{"formula": "HfSnS2Se2", "sg": "P3m1", "xc": "r²SCAN", "hole effective mass (harmonic mean over directions) [m_e]": 0.346}
{"formula": "Hf2GeSiO8", "sg": "I-4", "xc": "PBEsol", "remark": "doubtful", "hole effective mass (harmonic mean over directions) [m_e]": 1.422}
{"formula": "tungsten disulphide (WS2)", "sg": "P63/mmc", "case": "under uniaxial strain of -0.75% in the [1-100] direction", "xc": "GFN1-xTB (tight binding)", "hole effective mass (harmonic mean over directions) [m_e]": 0.650, "E(ε) − E(0) [meV/atom]": 0.605, "longitudinal stress in uniaxial tension (+) or compression (−) [GPa]": -1.512, "expt.": "WS2 (single-layer 2H, P63/mmc): hole mass 0.45 m_e (monolayer, doped, 85 K, ARPES)"}
{"formula": "Cu2ScGaO4", "sg": "P-3m1", "xc": "r²SCAN", "remark": "doubtful", "hole effective mass (harmonic mean over directions) [m_e]": 1.881}
{"formula": "ordered In0.75Ga0.25Se", "sg": "P3m1", "case": "under uniaxial strain of -0.5% in the [0001] direction", "xc": "PBE+D3", "hole effective mass (harmonic mean over directions) [m_e]": 0.111}
{"formula": "CuI", "sg": "P3m1", "case": "-2% biaxial strain in the (0001) plane", "xc": "PBE+D3", "hole effective mass (harmonic mean over directions) [m_e]": 0.668, "expt.": "unstrained CuI (γ, F-43m): hole mass 1.4 m_e"}
{"formula": "AgAu3O2", "sg": "R-3m", "case": "(0001) plane strained biaxially by +1.5%", "xc": "TPSS", "hole effective mass (harmonic mean over directions) [m_e]": 0.359, "E(ε) − E(0) [meV/atom]": 1.174, "direction-averaged in-plane stress σip (positive for tension) [GPa]": 0.711}
{"formula": "Ti2Si3C5", "sg": "R3m", "case": "under uniaxial strain of -0.8% in the [1-100] direction", "xc": "r²SCAN", "remark": "doubtful", "hole effective mass (harmonic mean over directions) [m_e]": 0.748}
{"formula": "silicon dioxide (SiO2)", "sg": "P6422", "case": "(0001) plane strained biaxially by -1.6%", "xc": "PBE+D3", "remark": "doubtful", "hole effective mass (harmonic mean over directions) [m_e]": 2.128}
{"formula": "defect chalcopyrite zinc selenogallate", "case": "(001) plane strained biaxially by +2%", "xc": "GLLB-SC", "hole effective mass (harmonic mean over directions) [m_e]": 0.542}
{"formula": "ordered MgS0.5Se0.5", "sg": "P4/mmm", "xc": "r²SCAN", "hole effective mass (harmonic mean over directions) [m_e]": 0.458}
{"formula": "PbAl2TiO6", "sg": "P4/mmm", "xc": "LDA", "remark": "doubtful", "hole effective mass (harmonic mean over directions) [m_e]": 0.391}
{"formula": "Ba3Zr2S7", "sg": "I4/mmm", "case": "-1.6% biaxial strain in the (001) plane", "xc": "r²SCAN+D3(BJ)-ATM", "hole effective mass (harmonic mean over directions) [m_e]": 0.843, "E(ε) − E(0) [meV/atom]": 6.711, "direction-averaged in-plane stress σip (positive for tension) [GPa]": -2.622}
{"formula": "InHF2", "sg": "P4/mmm", "case": "on the lattice of ScHF2", "xc": "PBE", "hole effective mass (harmonic mean over directions) [m_e]": 0.603}
{"formula": "half-Heusler HfPtSn", "xc": "LDA", "hole effective mass (harmonic mean over directions) [m_e]": 0.398}
{"formula": "ordered TlBr0.5I0.5", "sg": "P4/mmm", "xc": "PBEsol", "hole effective mass (harmonic mean over directions) [m_e]": 0.293, "arithmetic mean of the Voigt and Reuss shear moduli [GPa]": 7.26, "Hill Young's modulus EH [GPa]": 19.34, "elastic stiffness constant C11 [GPa]": 29.25, "elastic stiffness constant C12 [GPa]": 23.01}
{"formula": "BaSrHf2O6", "sg": "P4/mmm", "case": "(001) plane strained biaxially by +1%", "xc": "revTPSS", "remark": "doubtful", "hole effective mass (harmonic mean over directions) [m_e]": 1.218}
{"formula": "Li8TiGeO8", "sg": "Amm2", "xc": "r²SCAN", "remark": "doubtful", "hole effective mass (harmonic mean over directions) [m_e]": 2.379}
{"formula": "Pb3ZrTi2O9", "sg": "Pmm2", "case": "under uniaxial strain of +1.5% in the [100] direction, other dimensions fixed", "xc": "PBEsol", "hole effective mass (harmonic mean over directions) [m_e]": 0.513, "E(ε) − E(0) [meV/atom]": 1.737, "longitudinal stress in uniaxial tension (+) or compression (−) [GPa]": 3.193}
{"formula": "Zn4S3Se", "sg": "P3m1", "case": "+2% uniaxial strain along [0001], other dimensions held", "xc": "PBE", "hole effective mass (harmonic mean over directions) [m_e]": 0.385}
{"formula": "HfSi4C5", "sg": "R3m", "xc": "GFN1-xTB (tight binding)", "remark": "doubtful", "hole effective mass (harmonic mean over directions) [m_e]": 2.268}
{"formula": "HgZn5STe5", "sg": "P3m1", "xc": "r²SCAN", "remark": "doubtful: the gap is so narrow that the bands may be inverted", "hole effective mass (harmonic mean over directions) [m_e]": 0.255}
{"formula": "NaCl-type thallous bromide", "case": "constrained to the TlI lattice", "xc": "r²SCAN", "hole effective mass (harmonic mean over directions) [m_e]": 0.629, "expt.": "unstrained TlBr (cubic, Pm-3m): hole mass 0.7 m_e (polaron)"}
{"formula": "Pb2HfZrO6", "sg": "P4/mmm", "xc": "r²SCAN", "remark": "doubtful", "hole effective mass (harmonic mean over directions) [m_e]": 1.643}
{"formula": "B3P2N", "sg": "Cmc21", "xc": "GFN1-xTB (tight binding)", "hole effective mass (harmonic mean over directions) [m_e]": 0.383, "arithmetic mean of the Voigt and Reuss shear moduli [GPa]": 164.4, "Hill Young's modulus EH [GPa]": 388.6, "Poisson's ratio (Hill)": 0.182, "hardness (Vickers, empirical estimate) [GPa]": 24.83}
{"formula": "K2SnSe3", "sg": "P-1", "xc": "mBJ", "hole effective mass (harmonic mean over directions) [m_e]": 1.212}
{"formula": "SrCdO2", "sg": "R-3m", "xc": "RPBE", "remark": "doubtful", "hole effective mass (harmonic mean over directions) [m_e]": 0.982}
{"formula": "NaCrSe2", "sg": "R-3m", "case": "under uniaxial strain of +0.75% in the [1-100] direction", "xc": "LDA", "remark": "doubtful", "hole effective mass (harmonic mean over directions) [m_e]": 2.761}
{"formula": "RbCa2AsSe", "sg": "I-4m2", "xc": "PBE", "hole effective mass (harmonic mean over directions) [m_e]": 1.337, "elastic stiffness constant C11 [GPa]": 24.94, "elastic stiffness constant C12 [GPa]": 21.41, "elastic stiffness constant C13 [GPa]": 17.14, "elastic stiffness constant C33 [GPa]": 49.77}
{"formula": "ScBi2FeO6", "sg": "R3", "xc": "LDA+U", "remark": "not the ground state", "hole effective mass (harmonic mean over directions) [m_e]": 1.441, "largest local magnetic moment (spin contribution) [Bohr magnetons]": 4.074}
{"formula": "AlB5N6", "sg": "R32", "case": "under uniaxial strain of +0.8% in the [11-20] direction", "xc": "PBE+D3(BJ)", "hole effective mass (harmonic mean over directions) [m_e]": 1.003, "E(ε) − E(0) [meV/atom]": 1.201, "longitudinal stress in uniaxial tension (+) or compression (−) [GPa]": 5.263}
{"formula": "Cd3ZnS2Se2", "sg": "Pm", "xc": "r²SCAN", "hole effective mass (harmonic mean over directions) [m_e]": 0.333}